With HSEsol, we obtain for AgCuAl (Fmmm) a cell volume per atom of 15.2 A^3/atom.
With vdW-DF2, we obtain for MoWSe4 (P-6m2) a cell volume per atom of 23.4 A^3/atom.
Calculations on Sn3Pb2Si3 (P3m1) (+0.5% biaxial strain in the (10-10) plane) with PET-MAD-S 1.6+D3(BJ) (machine-learned potential) yield a cell volume per atom of 30.6 A^3/atom.
Calculations on Hf2InS (R3m) with BLYP yield a cell volume per atom of 21.2 A^3/atom.
Calculations on NaLiH2S2 (C2) with PET-OMAD-S (machine-learned potential) yield a cell volume per atom of 18.0 A^3/atom.
With AM05, we obtain for W5TiN6 (P3m1) a cell volume per atom of 11.5 A^3/atom.
With LDA, we obtain for BiSc3In2N6 (P3m1) a cell volume per atom of 12.2 A^3/atom.
Calculations on YZn2 (P-62m) with LDA yield a cell volume per atom of 17.8 A^3/atom.
Calculations on Mg2CdZnO4 (P4mm) (-1.5% biaxial strain in the (001) plane) with r²SCAN yield a cell volume per atom of 10.6 A^3/atom.
Calculations on LuAu4In (Cmmm) with PBEsol yield a cell volume per atom of 18.7 A^3/atom.
With r²SCAN, we obtain for BaS2 (Immm) (+3.6% biaxial strain in the (010) plane) a cell volume per atom of 32.0 A^3/atom. When unstrained BaS2 (C2/c) is measured, the volume is 29.04 Å³/atom (diffraction).
With PBEsol, we obtain for delafossite AgAlO2 (R-3m) (-0.5% biaxial strain in the (0001) plane) a cell volume per atom of 10.8 A^3/atom. Measurements on unstrained AgAlO2 (P63/mmc) find a volume of 11.09 Å³/atom (diffraction).
With PET-OMat-S+D3(BJ) (machine-learned potential), we obtain for AuAlS2 (P2/c) a cell volume per atom of 18.4 A^3/atom.
With r²SCAN, we obtain for InGaAsP (P-4m2) (-1.5% uniaxial strain along [001]) a cell volume per atom of 24.1 A^3/atom.
With HSE06, we obtain for Sc4PSe3 (Pm-3m) (+2% biaxial strain in the (111) plane) a cell volume per atom of 20.1 A^3/atom.
Calculations on Li2AcBSe3S (Cm) with r²SCAN yield a cell volume per atom of 21.2 A^3/atom.
Calculations on P (Amm2) (+1% biaxial strain in the (001) plane) with rev-vdW-DF2 yield a cell volume per atom of 21.1 A^3/atom. Experiment gives unstrained P (Cmce) a volume of 19.03 Å³/atom (293 K, diffraction).
With PBEsol, we obtain for Ba2Bi2O2Te3 (C2/m) a cell volume per atom of 29.3 A^3/atom.
Calculations on Ca2C4N4SeS3 (P1) with MACE-MPA-0+D3(BJ) (machine-learned potential) yield a cell volume per atom of 17.8 A^3/atom.
Calculations on PbZrO3 (P21/m) with PBEsol yield a cell volume per atom of 13.7 A^3/atom. Experimentally, PbZrO3 (Pbam) has a volume of 14.27 Å³/atom (100 K, diffraction).
Calculations on Nb3Mo2Co (P4/mmm) with r2SCAN+rVV10 yield a cell volume per atom of 15.8 A^3/atom.
Calculations on ScHf2Pt3 (P4/mmm) with HSE06 yield a cell volume per atom of 18.6 A^3/atom.
With HSE06, we obtain for ZrPdSn (P6_3mc) a cell volume per atom of 20.0 A^3/atom. As measured, ZrPdSn (F-43m) has a volume of 21.05 Å³/atom (diffraction).
Calculations on TaTiAu8 (Cmmm) with HISS yield a cell volume per atom of 17.3 A^3/atom.